First-principles data

Task: estimate the G0W0 with the Bethe-Salpeter equation (from r²SCAN) result for Cs2SrCaH6 (space group Fm-3m, no. 225).
Answer: calculated optical gap by G0W0 and the Bethe-Salpeter equation 5.01 eV, energy of the lowest direct exciton by G0W0 and the Bethe-Salpeter equation 5.01 eV and calculated binding energy of the exciton that the optical gap counts 0.63 eV

Task: estimate the G0W0 with the Bethe-Salpeter equation (from r²SCAN) result for MgTi2N2Cl4 (space group C2/m, no. 12).
Answer: calculated optical gap by G0W0 and the Bethe-Salpeter equation 2.85 eV, energy of the lowest direct exciton by G0W0 and the Bethe-Salpeter equation 2.92 eV and calculated binding energy of the exciton that the optical gap counts 1.01 eV

Q: What does G0W0 with the Bethe-Salpeter equation (from r²SCAN) give for rhombohedral YOF (space group R-3m)?
A: The calculated optical gap by G0W0 and the Bethe-Salpeter equation is 6.40 eV, the energy of the lowest direct exciton by G0W0 and the Bethe-Salpeter equation is 6.40 eV and the calculated binding energy of the exciton that the optical gap counts is 1.21 eV.
In the lab, it shows a band gap of 7.2 eV (powder).

Task: estimate the G0W0 with the Bethe-Salpeter equation (from r²SCAN) result for BaHgO2 (space group R-3m, no. 166).
Answer: calculated optical gap by G0W0 and the Bethe-Salpeter equation 3.65 eV, energy of the lowest direct exciton by G0W0 and the Bethe-Salpeter equation 3.72 eV and calculated binding energy of the exciton that the optical gap counts 0.96 eV

Task: estimate the G0W0 with the Bethe-Salpeter equation (from r²SCAN) result for Li2BaSnS4 (space group I-42m, no. 121).
Answer: calculated optical gap by G0W0 and the Bethe-Salpeter equation 3.98 eV, energy of the lowest direct exciton by G0W0 and the Bethe-Salpeter equation 3.98 eV and calculated binding energy of the exciton that the optical gap counts 0.35 eV
In experiments on Li2BaSnS4 (I-42m), the band gap is 3.07 eV (powder).

Q: What does G0W0 with the Bethe-Salpeter equation (from r²SCAN) give for Cs2CaSnCl6 (space group Fm-3m, no. 225)?
A: The calculated optical gap by G0W0 and the Bethe-Salpeter equation is 5.04 eV, the energy of the lowest direct exciton by G0W0 and the Bethe-Salpeter equation is 5.04 eV and the calculated binding energy of the exciton that the optical gap counts is 0.77 eV.

Q: What does G0W0 with the Bethe-Salpeter equation (from r²SCAN) give for walstromite (BaCa2Si3O9)?
A: The calculated optical gap by G0W0 and the Bethe-Salpeter equation is 7.18 eV, the energy of the lowest direct exciton by G0W0 and the Bethe-Salpeter equation is 7.18 eV and the calculated binding energy of the exciton that the optical gap counts is 0.65 eV.

Q: What does G0W0 with the Bethe-Salpeter equation (from r²SCAN) give for scheelite-type SrMoO4 (space group I41/a, no. 88)?
A: The calculated optical gap by G0W0 and the Bethe-Salpeter equation is 4.41 eV, the energy of the lowest direct exciton by G0W0 and the Bethe-Salpeter equation is 4.41 eV and the calculated binding energy of the exciton that the optical gap counts is 1.81 eV.

Task: estimate the G0W0 with the Bethe-Salpeter equation (from r²SCAN) result for Cs2ThCl6 (space group P-3m1, no. 164).
Answer: calculated optical gap by G0W0 and the Bethe-Salpeter equation 6.41 eV, energy of the lowest direct exciton by G0W0 and the Bethe-Salpeter equation 6.41 eV and calculated binding energy of the exciton that the optical gap counts 1.50 eV

Q: What does G0W0 with the Bethe-Salpeter equation (from r²SCAN) give for Cs2HBr (space group Pmma, no. 51)?
A: The calculated optical gap by G0W0 and the Bethe-Salpeter equation is 4.61 eV, the energy of the lowest direct exciton by G0W0 and the Bethe-Salpeter equation is 4.64 eV and the calculated binding energy of the exciton that the optical gap counts is 0.91 eV.

Q: What does G0W0 with the Bethe-Salpeter equation (from r²SCAN) give for YTh2SiN5 (space group P4/ncc, no. 130)?
A: The calculated optical gap by G0W0 and the Bethe-Salpeter equation is 2.82 eV, the energy of the lowest direct exciton by G0W0 and the Bethe-Salpeter equation is 2.84 eV and the calculated binding energy of the exciton that the optical gap counts is 0.17 eV.

Task: estimate the G0W0 with the Bethe-Salpeter equation (from r²SCAN) result for ThTiO4 (space group I41/amd) (remark: estimated for the indirect exciton, with the direct one at 5.48 eV).
Answer: calculated optical gap by G0W0 and the Bethe-Salpeter equation 5.23 eV

Task: estimate the G0W0 with the Bethe-Salpeter equation (from r²SCAN) result for LiMg2AlF8 (space group Cmm2, no. 35).
Answer: calculated optical gap by G0W0 and the Bethe-Salpeter equation 11.32 eV, energy of the lowest direct exciton by G0W0 and the Bethe-Salpeter equation 11.32 eV and calculated binding energy of the exciton that the optical gap counts 1.43 eV

Q: What does G0W0 with the Bethe-Salpeter equation (from r²SCAN) give for cubic perovskite CsSrCl3 (remark: estimated for the indirect exciton, with the direct one at 7.49 eV)?
A: The calculated optical gap by G0W0 and the Bethe-Salpeter equation is 7.31 eV.

Q: What does G0W0 with the Bethe-Salpeter equation (from r²SCAN) give for YAlF6 (space group Fm-3m, no. 225)?
A: The calculated optical gap by G0W0 and the Bethe-Salpeter equation is 10.49 eV, the energy of the lowest direct exciton by G0W0 and the Bethe-Salpeter equation is 10.49 eV and the calculated binding energy of the exciton that the optical gap counts is 1.68 eV.

Q: What does G0W0 with the Wannier-Mott model (from r²SCAN) give for Y3Cu3Sb4 (space group I-43d) (remark: with the Wannier-Mott model standing in for that equation)?
A: The calculated optical gap by G0W0 and the Bethe-Salpeter equation is 0.73 eV.

Task: estimate the G0W0 with the Bethe-Salpeter equation (from r²SCAN) result for KAlF4 (space group P4/mbm, no. 127).
Answer: calculated optical gap by G0W0 and the Bethe-Salpeter equation 10.76 eV, energy of the lowest direct exciton by G0W0 and the Bethe-Salpeter equation 10.79 eV and calculated binding energy of the exciton that the optical gap counts 1.67 eV

Task: estimate the G0W0 with the Wannier-Mott model (from r²SCAN) result for AgScSeS (space group R3m, no. 160) (remark: estimated for the indirect exciton, with the direct one at 3.01 eV, and with the binding by the Wannier-Mott model).
Answer: calculated optical gap by G0W0 and the Bethe-Salpeter equation 2.27 eV

Task: estimate the G0W0 with the Bethe-Salpeter equation (from r²SCAN) result for gugiaite (Ca2BeSi2O7) (remark: estimated for the indirect exciton, with the direct one at 7.78 eV).
Answer: calculated optical gap by G0W0 and the Bethe-Salpeter equation 7.49 eV

Task: estimate the G0W0 with the Bethe-Salpeter equation (from r²SCAN) result for wurtzite LiF (space group P63mc).
Answer: calculated optical gap by G0W0 and the Bethe-Salpeter equation 11.08 eV, energy of the lowest direct exciton by G0W0 and the Bethe-Salpeter equation 11.08 eV and calculated binding energy of the exciton that the optical gap counts 2.11 eV
In experiments on LiF (Fm-3m), the band gap is 13.7 eV (single crystal, optical absorption).

Q: What does G0W0 with the Bethe-Salpeter equation (from r²SCAN) give for SrZn(CN2)2 (space group I-42d, no. 122) (remark: estimated for the indirect exciton, with the direct one at 5.40 eV)?
A: The calculated optical gap by G0W0 and the Bethe-Salpeter equation is 5.06 eV.

Task: estimate the G0W0 with the Bethe-Salpeter equation (from r²SCAN) result for MoO3 (space group Pm, no. 6) (remark: estimated for the indirect exciton, with the direct one at 2.52 eV).
Answer: calculated optical gap by G0W0 and the Bethe-Salpeter equation 1.42 eV
As measured, MoO3 (Pnma) has a band gap of 2.9 eV (direct).

Task: estimate the G0W0 with the Bethe-Salpeter equation (from r²SCAN) result for Ba2ZnB6O12 (space group R-3, no. 148) (remark: estimated for the indirect exciton, with the direct one at 7.22 eV).
Answer: calculated optical gap by G0W0 and the Bethe-Salpeter equation 6.64 eV

Q: What does G0W0 with the Bethe-Salpeter equation (from r²SCAN) give for NaScSi2O6 (space group C2/c)?
A: The calculated optical gap by G0W0 and the Bethe-Salpeter equation is 7.10 eV, the energy of the lowest direct exciton by G0W0 and the Bethe-Salpeter equation is 7.10 eV and the calculated binding energy of the exciton that the optical gap counts is 1.60 eV.